Ti2CuSn in P4/mmm by optPBE-vdW → lowest optical phonon at the zone centre (negative if imaginary) 114.8 cm⁻¹
vanadium tantalum nitride (V$_3$TaN) in Pm$\bar{3}$m, cubic by SG4 → lowest optical phonon at the zone centre (negative if imaginary) 175.7 cm⁻¹
F (elemental fluorine) in R$\bar{3}$m, rhombohedral, under 1 GPa pressure by LDA (remark: doubtful: the pseudopotential, basis or grid may have caused an error) → volume 10.7 Å³ per atom
mercury bismuth fluoride (HgBi$_2$F$_8$) in C2/m, monoclinic by SevenNet-l3i5 (machine-learned potential) → energy of formation -2.18 eV per atom
half-Heusler TiIrSb by DD-RSH-CAM → theoretical smallest direct gap 2.411 eV [observed: smallest direct gap = 2.4 eV (powder, diffuse reflectance)]
beryllium zinc telluride (BeZn$_3$Te$_4$) in P$\bar{4}$3m, cubic, ε$_{biax}$ = +3% in the (001) plane, all other strains zero by r²SCAN → energy relative to the unstrained cell 16.55 meV/atom, mean in-plane stress, positive in tension 3.064 GPa
beryllium cadmium tin arsenide (BeCdSn$_2$As$_4$) in I$\bar{4}$, tetragonal by r²SCAN → theoretical smallest direct gap 0.450 eV
KLiCdS2 in P3m1 by PBEsol → lowest optical phonon at the zone centre (negative if imaginary) 80.66 cm⁻¹, mean electronic relative permittivity 4.631, mean lattice thermal conductivity at 300 K 2.405 W/(m K), lattice thermal conductivity across the c axis at 300 K 2.734 W/(m K), lattice thermal conductivity along the c axis at 300 K 1.747 W/(m K), mean lattice thermal conductivity at 300 K with a single isotope of each element 2.426 W/(m K)
TiMoSi$_2$C$_4$ in P3m1, trigonal by HSE06 → bulk modulus 214 GPa
manganese cobalt copper nitride (MnCo$_2$CuN) in P4/mmm, tetragonal by PBEsol → transverse speed of sound in a polycrystal 3.369 km/s, elastic Debye temperature 518.6 K
C15 NbCr$_2$ in Fd$\bar{3}$m, cubic, -0.8% [001] uniaxial strain by HSE06 (remark: without LO-TO splitting) → top optical phonon 417 cm⁻¹
intermetallic YAg$_2$Al in P6$_3$/mmc, hexagonal, fixed YPd$_2$Al cell by LAK → density of states within about 0.2 eV of the Fermi level 0.547 states/eV per atom
Cu$_2$GaBTeSe$_3$ in P1, triclinic by r2SCANh → theoretical band gap 1.77 eV
InAl$_3$As$_2$Sb$_2$ in R3m, rhombohedral, under 3 GPa pressure by HSE06 → lowest optical phonon at the zone centre (negative if imaginary) 41.13 cm⁻¹
intermetallic AgSn in P2$_1$/m, monoclinic by LDA → lowest optical phonon at the zone centre (negative if imaginary) 50.31 cm⁻¹
intermetallic Y$_2$Zn$_4$Al$_3$Ga in C222, orthorhombic by PBEsol → energy of formation -0.44 eV per atom
magnesium gold fluoride (MgAu$_2$F$_8$) in C2/m, monoclinic by SevenNet-l3i5+D3(BJ) (machine-learned potential) → lowest optical phonon at the zone centre (negative if imaginary) 36.54 cm⁻¹
Sn2GeSSe5 in P3m1 by r2SCAN50 → theoretical smallest direct gap 3.087 eV
rock-salt tin monophosphide in Fm$\bar{3}$m, cubic by r²SCAN → density of states within about 0.2 eV of the Fermi level 0.307 states/eV per atom, mean Fermi velocity 14.28 10⁵ m/s, shear modulus (Hill average) 47.60 GPa, Young's modulus (Hill average) 119.5 GPa, elastic constant C11 172.5 GPa, elastic constant C12 35.98 GPa
ZrWGe$_2$Si$_2$ in C2/m, monoclinic by HSE06 → density of states within about 0.2 eV of the Fermi level 0.240 states/eV per atom
KBC in P63/mmc by PET-MAD-S 1.6 (machine-learned potential) (remark: without LO-TO splitting) → top optical phonon 941 cm⁻¹
tantalum tungsten molybdenum arsenide (TaWMo$_2$As$_4$) in Amm2, orthorhombic, fixed TaWMo$_2$P$_4$ cell by PBEsol → electron-phonon coupling constant λ 0.236, electrons' mean free path at 300 K 10.00 nm
HfSeH2 in R3m, -2.25% biaxial strain in the (0001) plane by r²SCAN → lowest optical phonon at the zone centre (negative if imaginary) 176.3 cm⁻¹
intermetallic SnBi$_3$ in R$\bar{3}$m, rhombohedral by PBEsol → density 9.716 g/cm³, mean distance to the nearest neighbour 3.137 Å, lattice constant a 8.840 Å, lattice constant c 11.30 Å, mean distance from the Bi site to its 2 nearest neighbours 3.120 Å